First-principles data

r2SCAN gives the 99Ru Mössbauer spectrum of TaV4Ru5 [P4/mmm] an average Mössbauer isomer shift (IS) referenced to ruthenium metal of 0.08 mm/s.
r2SCAN gives Ca2CuSi [Amm2, No. 38] a spectral reflectance R(λ) at 450 nm of 36 %, a spectral reflectance R(λ) at 550 nm of 44 %, a spectral reflectance R(λ) at 633 nm of 48 % and a spectral reflectance R(λ) at 650 nm of 47 %.
r2SCAN gives Hf4C2BiP [P-6m2, No. 187] a density of electronic states at εF of 0.41 per eV per atom.
r2SCAN gives In2W3O12 [Pbcn] an In-site Vzz of 1.11 ×10²¹ V/m², an EFG asymmetry parameter η at the In site of 0.11, a size of the In NMR quadrupolar coupling CQ of 20.7 MHz and a position of the highest-frequency peak in the indium NQR spectrum of 3.44 MHz.
r2SCAN gives Sr6Pd2Pt [Pnnm, No. 58] a Sr 4d PDOS at EF (states/eV/Sr atom) of 0.38, a Pd 4d PDOS at EF (states/eV/Pd atom) of 0.030 and a Pt 5d PDOS at EF (states/eV/Pt atom) of 0.034.
r2SCAN predicts that CaNi2As2 [I4/mmm, No. 139] has a reflection dip wavelength λ_dip of 420 nm and a minimum reflectance of the dip of 29 %.
r2SCAN gives Ti4Co5Zn [P4/mmm] a ΔEf of -0.35 eV/atom.
r2SCAN predicts that CrMn2Ru5 [Cm, No. 8] has a ħω_p of 3.47 eV, a Fermi-surface rms average of vF of 2.64 ×10⁵ m/s, an interconnect figure of merit ρλ of 12.6 ×10⁻¹⁶ Ω m², a minimum plasma frequency of 2.35 eV, a maximum Drude plasma frequency of 4.15 eV and a ρ × λ (best axis) of 8.82 ×10⁻¹⁶ Ω m².
r2SCAN shifted to the HSE06 gap gives Cs2Pu(PO4)2 [P-3m1] a long-wavelength index of refraction of 1.63, a high-frequency dielectric constant of 2.67, a real refractive index (589 nm) of 1.66, a long-wavelength birefringence of 0.033, a Δn at 589 nm of 0.041 and an Abbe number Vd of 26.
r2SCAN predicts that NdPt2B [P6222] has a ΔEf of -1.03 eV/atom.
r2SCAN predicts that the 151Eu Mössbauer spectrum of EuZn2Sn2 [P21/m] has an isomer shift (IS) at the Eu site relative to EuF3 of -12.4 mm/s, a quadrupolar coupling constant at the Eu nucleus of 3.69 mm/s, a Eu-site Vzz of 2.94 ×10²¹ V/m² and an EFG asymmetry parameter η at the Eu site of 0.35.
r2SCAN with spin–orbit coupling gives C6H8BrNO [P21/c] a spin-splitting energy ΔE (VB) of 0.00 meV, a valence-band spin-splitting coefficient α of 0.00 eV Å, an energy separation of the spin-split conduction bands of 0.00 meV and a conduction band spin splitting parameter αc of 0.00 eV Å.
r2SCAN gives K2Ag2PuS4 [C2/m, No. 12] a VB1–VB2 splitting in the spin channel of the VBM of 0.00 eV.
r2SCAN gives ScTiAs [P4/nmm] an average Bader volume per Sc atom of 12.1 Å3, an average Bader volume per Ti atom of 13.7 Å3 and an average Bader volume per As atom of 27.7 Å3.
r2SCAN predicts that Hf2ZrTaN4 [P2/m, No. 10] has a volume-normalized absorption cross section of a small nanosphere in water (400–700 nm) of 33 μm²/μm³ and a volume-normalized absorption cross section of a small nanosphere in water (700–1350 nm) of 1.1 μm²/μm³.
r2SCAN+rVV10 gives C4H8CuN2O4 [P2_1/c, No. 14] a depth of the opposite-spin VBM below the overall VBM of 0.08 eV and a spin splitting between the conduction band edges of 0.04 eV.
As measured, AlP (F-43m) has a band gap of 2.45 eV (300 K, indirect absorption edge). r2SCAN gives AlP [P4_2/mnm, No. 136] a non-SOC r2SCAN band gap of 2.16 eV.
r2SCAN gives Y3Mg2In [P-3m1] a B0 of 51 GPa.
r2SCAN predicts that ScCu2Ag [Fm-3m, No. 225] has a mean atomic volume of 15.3 Å³ per atom.
r2SCAN predicts that Sr3MgCu3 [Cmcm, No. 63] has a product of resistivity and electron mean free path along the least favourable axis of 37.5 ×10⁻¹⁶ Ω m².
r2SCAN predicts that Ba2PtGaO6 [R-3m, No. 166] has a ΔEf of -2.00 eV/atom.
r2SCAN+rVV10 gives CsTlTiSe3 [C2/m, No. 12] a Ti-site Vzz of 4.38 ×10²¹ V/m², an EFG asymmetry parameter η at the Ti site of 0.22, a size of the Ti NMR quadrupolar coupling CQ of 26.1 MHz and a position of the highest-frequency peak in the titanium NQR spectrum of 5.57 MHz.
r2SCAN predicts that LaZrN2 [R-3m, No. 166] has a ΔEf of -1.76 eV/atom.
r2SCAN predicts that Sr2RhIrO6 [C2/m, No. 12] has a mean local plus induced spin moment per Rh atom of 0.65 μB and a mean local plus induced spin moment per Ir atom of 1.34 μB.
r2SCAN gives NaTi2(PO4)3 [R-3c, No. 167] an average Bader volume per Na atom of 9.3 Å3, an average Bader volume per Ti atom of 6.7 Å3, an average Bader volume per P atom of 2.8 Å3 and an average Bader volume per O atom of 16.1 Å3.
r2SCAN gives Mo3Cr2MnB4 [Amm2, No. 38] a d ln M/d ln V of 4.33 and an incompressibility K of 272 GPa.
r2SCAN gives Ca2Zn2In [Immm, No. 71] a spectral reflectance R(λ) at 450 nm of 56 %, a spectral reflectance R(λ) at 550 nm of 67 %, a spectral reflectance R(λ) at 633 nm of 71 % and a spectral reflectance R(λ) at 650 nm of 71 %.
r2SCAN gives Ba2MgPt2 [Immm, No. 71] a density of electronic states at εF of 0.60 per eV per atom.
r2SCAN predicts that Ca2LaNi4Al2 [C2/m, No. 12] has a per-atom electron population of the occupied Al(3p) states of 2.6 and a mean energy of the filled aluminum 3p states measured from the Fermi level of -2.53 eV.
r2SCAN gives V2Mo3Al [C2/m, No. 12] a real part ε1 of the complex permittivity for 633 nm light of 1.2 and an ε2 at 633 nm of 30.
r2SCAN+rVV10 predicts that ordered BaPdSb0.5As0.5 [P-6m2, No. 187] has a B0 of 62 GPa.
r2SCAN predicts that Pd5SnP [P4/mmm] has a width of the hyperbolic region of 0.00 eV and an avg. Im ε_inter for λ from 800 to 2500 nm of 31.